DFT results

Calculations on Zn2Cd3Se4Te (space group Cm) (pressure: 2 GPa) with DFT (PBEsol) (remark: without LO-TO splitting) yield a top zone-centre optical mode of 229 1/cm.
With HSEsol, we obtain for In4Te3 (space group R-3m) (on the lattice of Bi4Te3) a calculated bandgap energy of 0.00 eV. Experimentally, unstrained In4Te3 (In4Se3 type, orthorhombic, Pnnm) has a band gap of 0.48 eV (direct).
Calculations on BaNbP2O8 (space group C2/m) (+0.75% uniaxial strain along [100]) with DFT (r2SCAN) yield a longest P–neighbour distance in the first coordination sphere of 1.550 Å and a mean transverse strain ε_trans of -0.115 %.
Calculations on CuAl2-type In2Ag (pressure: 2 GPa) with HISS yield a calculated bandgap energy of 0.00 eV. In experiments on In2Ag (C16, I4/mcm) at ambient pressure, the band gap is 0 eV (a metal, no gap).
With vdW-DF-cx, we obtain for 1T-tantalum ditelluride (space group P-3m1) an atomic volume of 26.1 Å3/atom. In experiments on TaTe2 (C2/m), the volume is 26.32 Å³/atom (diffraction).
Calculations on SnPd2Ca (space group R-3m) with hybrid DFT (HSE06) yield an atomic volume of 21.4 Å3/atom.
Calculations on IrRu5Nb2 (space group Amm2) with DFT (r2SCAN) yield a heat of formation of -0.24 eV per atom.
Calculations on NiCo3Rh2Ti2 (space group Fmmm) (+1.2% [001] uniaxial strain) with WC yield a density of states N(E) averaged over approximately E_F ± 0.2 eV of 1.148 states/eV per atom.
Calculations on AgTi2As3 (space group P-4m2) with DFT (r2SCAN) yield a lowest ω_opt(Γ) (< 0 if imaginary) of 59.67 1/cm.
With hybrid DFT (HSE06), we obtain for AuLaSrSTe2 (space group Cmcm) a calculated smallest direct gap of 1.460 eV.
Calculations on Ga2Al3O8 (space group C2/m) (-1% biaxial strain in the (010) plane) with SevenNet-0 (machine-learned potential) (remark: without LO-TO splitting) yield a top zone-centre optical mode of 725 1/cm.
With DFT (PBEsol), we obtain for lanthanum vanadate (space group I41/a) a mass density of 5.329 g/cc, a ⟨d_NN⟩ of 1.848 Å, a length of lattice vector a of 5.167 Å, a unit cell dimension c of 11.85 Å and an average of the 8 shortest interatomic distances from the La site of 2.500 Å.
Calculations on GaAuSe2O8 (space group C2/m) with r2SCAN+D4 (remark: doubtful) yield a hole eff. mass (directional harmonic avg.) of 4.174 m₀.
Calculations on Zr3SeTe5 (space group P3m1) ((0001) in-plane biaxial strain of -0.8%) with rVV10 yield a density of states N(E) averaged over approximately E_F ± 0.2 eV of 0.305 states/eV per atom, a strain energy per atom of 1.158 meV per atom and an average in-plane stress (σ_xx + σ_yy)/2 (tensile > 0) of -0.616 GPa.
With HISS, we obtain for Sc2SeTe (space group R-3m) an atomic volume of 22.5 Å3/atom.
With vdW-DF2, we obtain for PbSnCd2Ge2P2As2 (space group P1) a density of states N(E) averaged over approximately E_F ± 0.4 eV of 0.225 states/eV per atom.